First-principles data

Crystal	Space group	Case	Functional	Remark	Result	lab value
SnTeS₄	No. 2	-	GW (G0W0@r2SCAN)	-	calculated E_g (direct) 1.536 eV	-
chalcopyrite MgGeAs₂	-	-	PBE0-1/3	-	calculated E_g (direct) 2.629 eV	-
Mg₃Al₂P₄	No. 15	under 6 GPa pressure	PBE0	-	calculated E_g (direct) 2.707 eV	-
C₅H₈NO₃PS	No. 14	under 3 GPa pressure	HSE06+D3(BJ)	-	calculated E_g (direct) 3.740 eV	-
GaAl₄P₄As	No. 160	+1.2% [0001]/[112̄0] shear strain	HSE06 hybrid DFT	-	calculated E_g (direct) 2.734 eV; hole effective mass (harmonic mean over directions) 0.344 m_0; median photon energy of the optical transitions 5.594 eV	-
Mg₂La₃YO₈	No. 38	-	DD-RSH-CAM	-	calculated E_g (direct) 5.171 eV	-
CaIn₂SiO₆	No. 9	-1.2% isotropic strain within the (001) plane	r2SCAN0	-	calculated E_g (direct) 4.940 eV	-
Na2SnCl4	Cmmm	-	LDA (VWN)	-	calculated E_g (direct) 3.017 eV	-
GeS	No. 44	-	rev-vdW-DF2	doubtful: the gap is so narrow that the bands may be crossed or inverted	calculated E_g (direct) 1.151 eV	GeS (Pnma): smallest direct gap 1.59 eV (single crystal, 295 K, photoreflectance)
InAl3S4	P63mc	+2% biaxial strain in the (0001) plane	N12-SX	-	calculated E_g (direct) 3.020 eV	-
ZrSn₂S₄Se₂	No. 8	-	CAM-B3LYP	-	calculated E_g (direct) 4.549 eV	-
C₂I₄O₂Pt₂	No. 15	under biaxial strain of -2.25% in the (001) plane, other dimensions fixed	HSE06+D3(BJ)	-	calculated E_g (direct) 2.615 eV	-
K₂SrZn₂S₄	No. 12	-	HSE06 hybrid DFT	-	calculated E_g (direct) 3.390 eV	-
C₄H₂₀Cl₆Ir₂O₆	No. 2	-1.5% axial strain in the [100] direction	HSE06+D3	-	calculated E_g (direct) 3.777 eV; total energy per atom referenced to zero strain 0.311 meV/atom; uniaxial stress (+ tensile, − compressive) -0.398 GPa	-
TiSn₂S₄Se₂	No. 8	using the ZrSn₂S₄Se₂ cell parameters	HSE06+D3	-	calculated E_g (direct) 1.525 eV	-
SrCd2As2	P-3m1	+1.6% uniaxial strain along [0001], other dimensions held	DFT-LDA	-	calculated E_g (direct) 0.205 eV	-